First-principles data

With MS2, we obtain for monoclinic TiV₃O₈ (C2/m, monoclinic) (+0.75% shear strain between [100] and [010]) a net magnetization of 0.25 μ_B/atom.
With AM05, we obtain for trigonal NiAs₂O₆ (P3̄1m, trigonal) a net magnetization of 0.22 μ_B/atom.
With HSE06 hybrid DFT, we obtain for rhombohedral Bi₂FeAlO₆ (R3̄, rhombohedral) (-2% biaxial strain in the (0001) plane) a net magnetization of 0.50 μ_B/atom.
Calculations on tetragonal Fe₆CoNi (P4/mmm, tetragonal) (on the lattice of Fe6PtNi) with DFT (PBEsol) yield a net magnetization of 2.24 μ_B/atom.
Calculations on Ni2MnIn (Fm-3m) (-2.4% biaxial strain in the (001) plane) with PW91 yield a net magnetization of 1.09 μ_B/atom. When unstrained Ni2MnIn (Fm-3m) is measured, the net moment is 1.1 μB/atom.
Calculations on cubic MoCo₂ (Fd3̄m, cubic) with DFT (PBEsol) yield a net magnetization of 0.51 μ_B/atom.
With WC, we obtain for Mn₂AlB₂ MAB phase a net magnetization of 0.13 μ_B/atom.
Calculations on cubic PdMn (Pm3̄m, cubic) (on the lattice of HgMn) with RPBE yield a net magnetization of 0.00 μ_B/atom.
With PBE+U, we obtain for orthorhombic Mn₃Fe₉O₁₆ (Pmm2, orthorhombic) a net magnetization of 0.04 μ_B/atom.
With LDA+U, we obtain for LiMnF3 (Pm-3m) a net magnetization of 0.00 μ_B/atom.
Calculations on Ti2MnFe (P4/mmm) (+0.75% biaxial strain in the (001) plane) with r2SCAN meta-GGA (remark: doubtful) yield a net magnetization of 0.23 μ_B/atom.
Calculations on tetragonal TiNb₃Co₈ (P4̄m2, tetragonal) (-0.5% biaxial strain in the (001) plane) with DFT (PBE) (remark: doubtful) yield a net magnetization of 0.24 μ_B/atom.
With DFT (PBEsol), we obtain for hexagonal MnPtGa (P6₃/mmc, hexagonal) (+1% uniaxial strain along [1-100], other dimensions held) a net magnetization of 1.14 μ_B/atom. As measured, unstrained MnPtGa (P63/mmc) has a saturation moment per atom of 1.1 μB (single crystal, 2 K, SQUID-VSM magnetometry).
Calculations on monoclinic AgCrO₂ (C2/m, monoclinic) with DFT (PBE) yield a net magnetization of 0.00 μ_B/atom.
With DFT (PBE), we obtain for layered perovskite K₂NiF₄ (+1.5% shear strain between [100] and [001]) a net magnetization of 0.00 μ_B/atom.
With B3LYP, we obtain for NiWO4 (P2/c) (+3% uniaxial strain along [100]) (remark: not the ground state) a net magnetization of 0.33 μ_B/atom.